Calculated properties

At the DFT (r2SCAN) level, spinel ZnFe2O4 in Fd-3m shows an average volume per atom of 10.7 Å³ per atom. Measurements on ZnFe2O4 (Fd-3m) find a volume of 10.74 Å³/atom (diffraction). According to r2SCAN+rVV10, SrSnF4 in P4/nmm has a crystallographic density Dx of 5.10 g/cm3, a ΔE vs. competing phases of 15 meV atom⁻¹ and a cohesive energy of 4.85 eV/atom.